Q: What does mBEEF give for In4N3Sb [Pmm2]?
A: The density of states within about 0.4 eV of the Fermi level is 0.160 states/eV per atom.

Task: estimate the GGA-PBEsol result for rhombohedral Ag$_2$NiO$_2$ [R$\bar{3}$m, no. 166] (remark: without LO-TO splitting).
Answer: highest zone-center phonon frequency 489 cm⁻¹

Q: What does r²SCAN give for triclinic KAgMgSeS [P$\bar{1}$, no. 2] (remark: doubtful)?
A: The hole mass (harmonic mean over directions) is 0.716 m_e.

Q: What does rVV10 give for trigonal AlAsSnSe [P3m1, no. 156]?
A: The lowest optical phonon at the zone centre (negative if imaginary) is 51.90 cm⁻¹.

Task: estimate the MACE-MPA-0 (machine-learned potential) result for YCo2Ag [P4/mmm] (on the lattice of ScCo2Ag).
Answer: lowest optical phonon at the zone centre (negative if imaginary) 113.0 cm⁻¹

Q: What does HSE06 give for rhombohedral ordered Al$_{0.25}$Ga$_{0.75}$Sb$_{0.75}$P$_{0.25}$ [R3m, no. 160]?
A: The formation energy is -0.28 eV per atom.

Task: estimate the LDA result for ScRhCuSi [F-43m] (on the lattice of ScRhCuAl).
Answer: theoretical band gap 0.00 eV

Task: estimate the GGA-PBEsol result for cubic NbRuP [F$\bar{4}$3m, no. 216].
Answer: theoretical band gap 0.18 eV

Task: estimate the PET-OMAD-S (machine-learned potential) result for tetragonal Nb$_2$Co [I4/mcm, no. 140].
Answer: volume 15.1 Å³ per atom

Q: What does GGA-PBEsol give for Hf4AsGeN2 [P-6m2] (remark: without LO-TO splitting)?
A: The highest zone-center phonon frequency is 518 cm⁻¹.

Q: What does PET-MAD-S 1.6 (machine-learned potential) give for monoclinic MgZn$_5$S$_4$Te$_2$ [Cm, no. 8]?
A: The bulk modulus is 61 GPa.

Q: What does GGA-PBEsol give for TaNbNi2 [P4/mmm]?
A: The density of states within about 0.2 eV of the Fermi level is 0.886 states/eV per atom, the Drude plasma energy (mean over directions) is 6.603 eV, the Drude plasma energy (in the basal plane) is 6.662 eV, the Drude plasma energy (along c) is 6.481 eV, the resistivity times mean free path, ρλ (mean over directions) is 5.869 10⁻¹⁶ Ω m² and the resistivity times mean free path, ρλ (in the basal plane) is 5.745 10⁻¹⁶ Ω m².

Task: estimate the GGA-PBEsol result for rhombohedral ordered HgS$_{0.2}$Se$_{0.2}$Te$_{0.6}$ [R3m, no. 160] (under uniaxial strain of +2% in the [0001] direction).
Answer: lowest optical phonon at the zone centre (negative if imaginary) 15.46 cm⁻¹

Q: What does GGA-PBEsol give for monoclinic ordered Mg$_{0.2}$Zn$_{0.8}$Se$_{0.6}$Te$_{0.4}$ [Cm, no. 8] (biaxially strained by +1% in the (001) plane)?
A: The theoretical band gap is 1.18 eV.

Task: estimate the GGA-PBEsol result for rhombohedral NaPbSeCl [R3m, no. 160].
Answer: volume 26.7 Å³ per atom

Q: What does PET-OMat-S (machine-learned potential) give for tetragonal TiIrCoGe [I$\bar{4}$m2, no. 119]?
A: The lowest optical phonon at the zone centre (negative if imaginary) is 116.5 cm⁻¹.

Q: What does SevenNet-0 (machine-learned potential) give for Sc6Bi3TeSe2 [C2/m]?
A: The lowest optical phonon at the zone centre (negative if imaginary) is 20.21 cm⁻¹.

Q: What does PET-OMat-S (machine-learned potential) give for tetragonal CaCu$_2$GaSi [I4mm, no. 107]?
A: The elastic constant C44 is 32.09 GPa, the Poisson's ratio (Hill average) is 0.314, the longitudinal speed of sound in a polycrystal is 4.867 km/s, the transverse speed of sound in a polycrystal is 2.532 km/s and the elastic Debye temperature is 326.8 K.

Task: estimate the RS-DDH result for vacancy-ordered double perovskite rubidium hexachlorostannate [Fm$\bar{3}$m, no. 225] (under uniaxial strain of +1% in the [001] direction).
Answer: theoretical band gap 5.47 eV
When unstrained Rb2SnCl6 (Fm-3m) is measured, the optical gap is 4.42 eV (powder, diffuse reflectance).

Q: What does LDA give for cubic LiTiPdIn [F$\bar{4}$3m, no. 216]?
A: The mean electron effective mass is 1.78 electron masses.

Q: What does r²SCAN give for triclinic AlPS$_2$TeSe [P1, no. 1]?
A: The formation energy is -0.48 eV per atom.

Task: estimate the WC result for orthorhombic BAl$_2$P$_3$ [Immm, no. 71].
Answer: theoretical band gap 0.00 eV

Q: What does PET-MAD-S 1.6 (machine-learned potential) give for cubic AgCu$_4$Sn [F$\bar{4}$3m, no. 216] (remark: without LO-TO splitting)?
A: The highest zone-center phonon frequency is 308 cm⁻¹.

Q: What does OFR2 give for WC-type tantalum monocarbide?
A: The volume is 11.5 Å³ per atom.
Measurements on TaC (Fm-3m) find a volume of 11.04 Å³/atom (diffraction).